{"formula": "Na2In2GeSe6", "sg": "Cc, no. 9", "expt.": "optical gap = 2.47 eV (at an unstated temperature)", "xc": "DFT-HSE06", "calculated Eg^dir [eV]": 2.49}
{"formula": "Tl2BiP2S7", "sg": "C2/c", "xc": "r2SCANh", "calculated Eg^dir [eV]": 3.04}
{"formula": "cubic CaZrO3", "xc": "revPBE+D3", "calculated Eg^dir [eV]": 3.68}
{"formula": "WOF4", "sg": "P-1, no. 2", "xc": "r2SCANh", "calculated Eg^dir [eV]": 6.01}
{"formula": "α-Cd3P2", "expt.": "band gap = 0.5 eV (bulk)", "xc": "r2SCANh", "calculated Eg^dir [eV]": 0.84}
{"formula": "B1 LiH", "xc": "DFT-HSE06", "calculated Eg^dir [eV]": 3.95}
{"formula": "CsSnI3", "sg": "Pnma", "xc": "DFT-r2SCAN", "remark": "it relaxed far from the starting structure", "calculated Eg^dir [eV]": 0.88}
{"formula": "β-FeSO4", "xc": "DFT-r2SCAN", "calculated Eg^dir [eV]": 1.28}
{"formula": "Ba2HgS5", "sg": "Pnma, no. 62", "xc": "vdW-DF-cx", "calculated Eg^dir [eV]": 1.63}
{"formula": "alpha-CaH2", "xc": "DFT (LDA)", "calculated Eg^dir [eV]": 3.47}
{"formula": "argyrodite-type Ag7AsS6", "case": "on the r2SCAN structure", "xc": "DD-RSH-CAM with spin-orbit coupling", "calculated Eg^dir [eV]": 1.75}
{"formula": "EuBiW2O9", "sg": "Pnma, no. 62", "xc": "HSE06+D3", "calculated Eg^dir [eV]": 2.92}
{"formula": "chalcopyrite CuInS2", "case": "on the r2SCAN structure", "expt.": "band gap = 1.5 eV (chalcopyrite, 298 K)", "xc": "HSE06 with spin-orbit coupling", "calculated Eg^dir [eV]": 1.18}
{"formula": "CsSmGeSe4", "sg": "P2_12_12_1, no. 19", "case": "on the r2SCAN+rVV10 structure", "expt.": "band gap = 2.2 eV (orthorhombic)", "xc": "G0W0@HSE06", "remark": "4f levels left out", "calculated Eg^dir [eV]": 3.43}
{"formula": "AgIO3", "sg": "Pca2_1, no. 29", "expt.": "band gap = 3.4 eV (approximate value)", "xc": "DFT-r2SCAN", "calculated Eg^dir [eV]": 2.79}
{"formula": "c-Zr3N4", "case": "on the r2SCAN structure", "expt.": "band gap = 1.6 eV (cubic (c-Zr3N4))", "xc": "HSE06 with spin-orbit coupling", "calculated Eg^dir [eV]": 1.53}
{"formula": "perovskite CaSnO3", "xc": "HSE06+D3", "calculated Eg^dir [eV]": 4.59}
{"formula": "Sn2P2S6", "sg": "Pc", "xc": "DFT-HSE06", "remark": "it relaxed far from the starting structure", "calculated Eg^dir [eV]": 3.00}
{"formula": "LiFePO4", "sg": "Pnma, no. 62", "xc": "vdW-DF3-opt2", "calculated Eg^dir [eV]": 0.37}
{"formula": "Ga2Sn2S5", "sg": "Pna2_1, no. 33", "case": "on the r2SCAN structure", "xc": "evGW0", "calculated Eg^dir [eV]": 2.82}
{"formula": "Ba2SmInTe5", "sg": "Cmc21", "case": "on the r2SCAN+rVV10 structure", "xc": "r2SCAN0", "remark": "4f levels left out", "calculated Eg^dir [eV]": 2.19}
{"formula": "KAg2PS4", "sg": "I-42m", "xc": "B3LYP", "calculated Eg^dir [eV]": 3.47}
{"formula": "Th2Se5", "sg": "Pbcn, no. 60", "case": "on the r2SCAN structure", "xc": "PBE0", "calculated Eg^dir [eV]": 1.96}
{"formula": "CsGeB3O7", "sg": "Pna2_1, no. 33", "case": "on the r2SCAN structure", "expt.": "band gap = 5.76 eV", "xc": "r2SCAN0", "calculated Eg^dir [eV]": 7.85}